DFT results

We ran HSE on trigonal Ta<sub>6</sub>C in P-31m (remark: without LO-TO splitting) and found that its top zone-centre optical mode is 739 cm⁻¹.

When La6As3PSe2 in C2/m is calculated with GGA-PBEsol (remark: without LO-TO splitting), the top zone-centre optical mode is 234 cm⁻¹.

We ran MACE-MPA-0 (machine-learned potential) on orthorhombic Al<sub>4</sub>SbAs<sub>3</sub> in Amm2 (remark: without LO-TO splitting) and found that its top zone-centre optical mode is 335 cm⁻¹.

When BaSrCa2Se8 in P422 is calculated with GGA-PBEsol (remark: without LO-TO splitting), the top zone-centre optical mode is 252 cm⁻¹.

When trigonal MgZn<sub>2</sub>O<sub>3</sub> in P3m1 (-1.2% uniaxial strain along [11-20]) is calculated with GGA-PBEsol (remark: without LO-TO splitting), the top zone-centre optical mode is 612 cm⁻¹.

We ran GGA-PBEsol on Mg3AuAg2 in P4/mmm (remark: without LO-TO splitting) and found that its top zone-centre optical mode is 270 cm⁻¹.

We ran r²SCAN on cubic zirconia (remark: without LO-TO splitting) and found that its top zone-centre optical mode is 575 cm⁻¹. In the lab, ZrO2 (monoclinic, P21/c) shows a highest zone-centre phonon of 753 cm⁻¹ (powder, Raman spectroscopy).

We ran SevenNet-l3i5 (machine-learned potential) on tetragonal Ta<sub>2</sub>V<sub>2</sub>HfCr<sub>7</sub>Mo<sub>4</sub> in I-42m (remark: without LO-TO splitting) and found that its top zone-centre optical mode is 289 cm⁻¹.